1. Pb2ZrNbO6 (space group P4/mmm): MACE-MPA-0 (machine-learned potential) formation energy per atom -2.31 eV atom⁻¹
2. MnBi2Te4 (space group R-3m): rev-vdW-DF2 formation energy per atom -0.15 eV atom⁻¹
3. NbTa2C3 (space group P-3m1): LAK (remark: doubtful: it includes the strain energy of another functional's geometry) formation energy per atom -0.66 eV atom⁻¹
4. CdZn3S4 (space group Amm2, No. 38): PBE+D4 formation energy per atom -0.83 eV atom⁻¹
5. LiTaO3 (space group Cmcm, No. 63): PBE (remark: doubtful: it includes the strain energy of another functional's geometry) formation energy per atom -2.53 eV atom⁻¹; vs experimental value: LiTaO3 (rhombohedral, R3c): formation enthalpy = -1416 kJ/mol (powder, 298 K, oxide melt solution calorimetry with thermochemical cycle)
6. AgCuAs2Se2 (space group Pmn2_1, No. 31): PBE+D3(BJ) (remark: doubtful: it includes the strain energy of another functional's geometry) formation energy per atom -0.01 eV atom⁻¹
7. Sr3NiSi2O8 (space group C2/c, No. 15): PBE+U formation energy per atom -3.10 eV atom⁻¹
8. In3GaP3Sb (space group Pmm2, No. 25): PBEsol formation energy per atom -0.16 eV atom⁻¹
9. Mg3Cd5Te8 (space group Amm2, No. 38), ordering with Amm2 symmetry, 38% of pairs unlike: PET-MAD-S 1.6+D3(BJ) (machine-learned potential) formation energy per atom -0.74 eV atom⁻¹
10. Cr2OSe (space group P-4m2): PBE (remark: not the ground state; doubtful: it includes the strain energy of another functional's geometry) formation energy per atom -0.54 eV atom⁻¹
11. InGa2AlAs4 (space group Cm, No. 8): LDA (remark: doubtful: it includes the strain energy of another functional's geometry) formation energy per atom -0.30 eV atom⁻¹
12. GeSb2S4 (space group R3m, No. 160): MACE-MPA-0 (machine-learned potential) (remark: doubtful: it includes the strain energy of another functional's geometry) formation energy per atom -0.18 eV atom⁻¹
13. WMoS6 (space group P4mm, No. 99): PBEsol formation energy per atom -0.06 eV atom⁻¹
14. BaNbIr6Si4 (space group P6/mmm, No. 191): PBEsol formation energy per atom -0.42 eV atom⁻¹
15. B2CTe (space group P3m1, No. 156): LDA formation energy per atom 0.86 eV atom⁻¹
16. SnGeSi2O8 (space group P2/m, No. 10): LDA (remark: doubtful: it includes the strain energy of another functional's geometry) formation energy per atom -2.44 eV atom⁻¹
17. Pb2TiNbO6 (space group P4/mmm, No. 123): revTPSS (remark: doubtful: it includes the strain energy of another functional's geometry) formation energy per atom -2.14 eV atom⁻¹
18. In3NTe3 (space group P-62m, No. 189): PBE formation energy per atom 0.16 eV atom⁻¹
19. HfSnO4 (space group P2/c, No. 13): PBE (remark: doubtful: it includes the strain energy of another functional's geometry) formation energy per atom -2.46 eV atom⁻¹
20. HfZr2SiO8 (space group Pmm2, No. 25): PBE formation energy per atom -2.90 eV atom⁻¹
21. PdCoGeSi (space group Pmn21): PET-OMat-S (machine-learned potential) formation energy per atom -0.37 eV atom⁻¹
22. IrAl (space group R-3m): MACE-MPA-0 (machine-learned potential) formation energy per atom -0.63 eV atom⁻¹; vs experimental value: IrAl (Pm-3m): formation enthalpy = -185.5 kJ/mol, or -0.9613 eV/atom (powder, direct synthesis calorimetry)
23. Y2AlGaO6 (space group R3, No. 146): LDA (remark: doubtful: it includes the strain energy of another functional's geometry) formation energy per atom -3.35 eV atom⁻¹
24. CoCu (space group Fd-3m): LDA (remark: doubtful: it includes the strain energy of another functional's geometry) formation energy per atom 0.14 eV atom⁻¹
25. Mo2SeTe3 (space group P-3m1, No. 164), ordering with P-3m1 symmetry, 5% of pairs unlike: PET-MAD-S 1.6 (machine-learned potential) (remark: doubtful: it includes the strain energy of another functional's geometry) formation energy per atom -0.39 eV atom⁻¹
26. ZnIn2Se4 (space group Fd-3m, No. 227): PBE formation energy per atom -0.54 eV atom⁻¹
27. Ge3SSe2 (space group I4/mmm, No. 139): PBE formation energy per atom -0.24 eV atom⁻¹
28. WReS3Se (space group P3m1, No. 156): revPBE (remark: doubtful: it includes the strain energy of another functional's geometry) formation energy per atom -0.37 eV atom⁻¹
29. Al2GaN3 (space group Cm, No. 8): PBE formation energy per atom -1.13 eV atom⁻¹
30. In2GeHfO7 (space group Cm, No. 8): LDA formation energy per atom -2.37 eV atom⁻¹
31. Sr2Cu3O4Cl2 (space group I4/mmm, No. 139): r²SCAN (remark: doubtful: it includes the strain energy of another functional's geometry) formation energy per atom -1.74 eV atom⁻¹
32. PdSb2 (space group Pa-3): PBE formation energy per atom -0.34 eV atom⁻¹